r2SCAN+D3(BJ)-ATM gives Fr3HBrCl (C2/m) (remark: doubtful: it includes the strain energy of another functional's geometry) a formation energy of -1.50 eV/atom.

PBEsol predicts that VRu3 (Pm-3m) has a formation energy of -0.07 eV/atom.

LDA gives In2SnS5 (P1) a formation energy of -0.47 eV/atom.

r2SCAN+rVV10 predicts that ZrNiAgAl (P-6m2) has a formation energy of -0.34 eV/atom.

LDA predicts that lead selenide (P6_3mc) (remark: doubtful: it includes the strain energy of another functional's geometry) has a formation energy of -0.29 eV/atom. As measured, PbSe (Fm-3m) has a formation enthalpy of -102.9 kJ/mol (298 K).

r2SCAN predicts that Ag8Al (I4/mmm) has a formation energy of -0.02 eV/atom.

r2SCAN predicts that LaPbSOCl (Pm) has a formation energy of -2.15 eV/atom.

RPA@r2SCAN predicts that CdRhNiSn (F-43m) has a formation energy of -0.23 eV/atom.

PBEsol gives ScAuC2 (Amm2) a formation energy of 0.31 eV/atom.

LDA predicts that Y3BiO2S4 (Cm) (remark: doubtful: it includes the strain energy of another functional's geometry) has a formation energy of -2.33 eV/atom.

PBEsol predicts that Be4CdTe5 (I-4m2) has a formation energy of -0.32 eV/atom.

r2SCAN+SOC predicts that Cu2ZnSnS3Se (P1) (remark: doubtful: it includes the strain energy of another functional's geometry) has a formation energy of -0.56 eV/atom.

vdW-DF-C09 gives Ti3Te4 (R-3m) (remark: doubtful: it includes the strain energy of another functional's geometry) a formation energy of -0.50 eV/atom.

WC predicts that TaTiN2 (P321) (remark: doubtful: it includes the strain energy of another functional's geometry) has a formation energy of -1.45 eV/atom.

HSE06 gives V2CuCS2 (P3m1) a formation energy of -0.70 eV/atom.

PET-OMAD-S (machine-learned potential) gives VAgSi2 (P4/mmm) a formation energy of 0.00 eV/atom.

SCAN gives LaRhSi (P4/nmm) (remark: doubtful: it includes the strain energy of another functional's geometry) a formation energy of -1.04 eV/atom.

SG4 predicts that NbWSi (Pnma) has a formation energy of -0.50 eV/atom.

HSE06 predicts that lithium metatitanate (Cmmm) has a formation energy of -2.73 eV/atom. Measurements on Li2TiO3 (C2/c) find a formation enthalpy of -1671 kJ/mol (298.15 K, National Bureau of Standards selected value).

PET-OMat-S (machine-learned potential) gives In6TeS12 (R-3) (remark: doubtful: it relaxed to a cell whose proportions differ from the given one's by over 8%) a formation energy of -0.28 eV/atom.

r2SCAN gives Si2GeSSe5 (P3m1) (remark: doubtful: it includes the strain energy of another functional's geometry) a formation energy of -0.31 eV/atom.

PET-OMat-S (machine-learned potential) predicts that Mn2FeOsSi8 (I4/mmm) has a formation energy of -0.30 eV/atom.

RPA@PBEsol gives TaMnRu2 (P4/mmm) (remark: doubtful: it includes the strain energy of another functional's geometry) a formation energy of -0.35 eV/atom.

PBEsol gives TaMo2N3 (Amm2) a formation energy of -0.77 eV/atom.

HSE06 predicts that TiMo5Ge2 (P-4m2) has a formation energy of -0.32 eV/atom.

PBEsol gives ordered CdS0.25Te0.75 (Pmm2) a formation energy of -0.43 eV/atom.

PET-MAD-S 1.6 (machine-learned potential) gives HfCu3Se2S2 (Cmm2) a formation energy of -0.68 eV/atom.

vdW-DF3-opt2 gives Rb2SF4Br2 (I4/mmm) a formation energy of -1.85 eV/atom.

HSE06 gives Ru3IrNi2 (P3m1) a formation energy of 0.14 eV/atom.

OFR2 predicts that Y2PdZnAl4 (Amm2) (remark: doubtful: it includes the strain energy of another functional's geometry) has a formation energy of -0.63 eV/atom.

r2SCAN+SOC predicts that W4Ag (I4/m) has a formation energy of 0.52 eV/atom.

HSE06 gives ordered In0.75Ga0.25 (Pm-3m) (remark: doubtful: it includes the strain energy of another functional's geometry) a formation energy of 0.05 eV/atom.